Simulation summary

formula & symmetry & lab value & method & remark & result \\
\hline
BaBiO$_{6}$Ta & P-6c2 & - & HSE06 & - & computed smallest direct gap 2.95 eV \\
BaF$_{6}$Hf & Fm-3m & - & HSE06 & - & computed smallest direct gap 9.10 eV; ρ 3.65 g/cm³ \\
Rb2CuSb & Cmme & - & HSEsol & - & computed smallest direct gap 1.62 eV; computed band gap with SOC 1.62 eV; ρ 4.09 g/cm³; formation energy with respect to competing phases 52 meV atom⁻¹ \\
Cs$_{2}$PbZn & Cmcm & - & HSE06 & - & computed smallest direct gap 0.82 eV \\
MoO$_{3}$ & Cmcm & MoO3 (orthorhombic alpha-MoO3, Pnma): smallest direct gap = 3.2 eV (nanostructure, diffuse reflectance spectroscopy) & r2SCAN & - & computed smallest direct gap 1.24 eV \\
Cs$_{2}$CuP & Cmcm & - & PBE & - & computed smallest direct gap 1.10 eV \\
rock-salt RbI & Fm-3m & band gap = 6.0 eV (rocksalt, 80 K, direct, Γ15(3/2)-Γ1 interband threshold, optical absorption) & HSE06 & - & computed smallest direct gap 4.91 eV \\
Hg$_{2}$SiTe$_{4}$ & I-42m & - & HSE06 & - & computed smallest direct gap 0.80 eV \\
FeLi$_{2}$O$_{4}$Si & Pmn2$_{1}$ & - & r2SCAN+U & - & computed smallest direct gap 3.08 eV \\
stibnite Sb2S3 & Pnma & smallest direct gap = 1.72 eV (single crystal, optical absorption) & r2SCAN+rVV10 & - & computed smallest direct gap 1.60 eV \\
F$_{8}$SnTi & P2/c & - & HSE06 & - & computed smallest direct gap 6.47 eV \\
CsAuCl2 & I4/mcm & - & r2SCAN & - & computed smallest direct gap 4.06 eV \\
As$_{2}$Cd$_{2}$Ra & P-3m1 & - & r2SCAN+rVV10 & - & computed smallest direct gap 0.49 eV \\
Cl$_{4}$CsGa & I-4 & - & HSE06 & - & computed smallest direct gap 6.21 eV \\
F$_{8}$FeLiMn$_{2}$ & P-1 & - & r2SCAN+U & - & computed smallest direct gap 1.44 eV \\
Be$_{2}$MgP$_{2}$ & P-3m1 & - & LAK & - & computed smallest direct gap 3.40 eV \\
H$_{8}$La$_{2}$Sr & Immm & - & HSE06 & - & computed smallest direct gap 2.92 eV; ρ 4.64 g/cm³; formation energy with respect to competing phases -6 meV atom⁻¹ \\
rock-salt CrN & - & - & HSE06 & - & computed smallest direct gap 1.87 eV \\
AsO$_{4}$V & Cmmm & - & r2SCAN+U & - & computed smallest direct gap 1.46 eV \\
BaGeHIn & P3m1 & - & HSE06 & - & computed smallest direct gap 0.83 eV; ρ 5.67 g/cm³; formation energy with respect to competing phases -32 meV atom⁻¹ \\
Ba$_{2}$O$_{6}$PaTm & Fm-3m & - & HSE06 & 4f levels left out & computed smallest direct gap 5.88 eV \\
AgInTe$_{4}$Zn$_{2}$ & I-42m & - & HSE06 & - & computed smallest direct gap 1.47 eV \\
AsIrP & P2$_{1}$/c & - & HSE06 & - & computed smallest direct gap 1.76 eV \\
F$_{2}$Sn & P4$_{1}$ & F2Sn (monoclinic, C2/c): density = 4.87 g/cm³ (single crystal) & HSE06+D3 & - & computed smallest direct gap 4.96 eV; ρ 4.02 g/cm³ \\
Li3NO4 & Pmn21 & - & HSE06 & - & computed smallest direct gap 7.68 eV \\
NaMgAs & P4/nmm & - & r2SCANh & - & computed smallest direct gap 2.13 eV; ρ 2.96 g/cm³; formation energy with respect to competing phases -97 meV atom⁻¹ \\
Fe$_{3}$Ni$_{6}$O$_{16}$Si$_{3}$ & C2 & - & r2SCAN & - & computed smallest direct gap 0.86 eV \\
Br$_{6}$PtSn & P1 & - & HSE06 & - & computed smallest direct gap 1.74 eV \\
Si$_{3}$H$_{3}$OBr$_{7}$·H$_{2}$O & P1 & - & r2SCAN+D4 & - & computed smallest direct gap 4.35 eV \\
I$_{3}$SnTl & Imma & - & HSE06 & - & computed smallest direct gap 1.20 eV \\
Te$_{6}$ThZr$_{2}$ & R-3 & - & HSE06 & - & computed smallest direct gap 1.28 eV \\
Au$_{2}$Cl$_{6}$CsK & I-4m2 & - & HSE06 & - & computed smallest direct gap 0.85 eV \\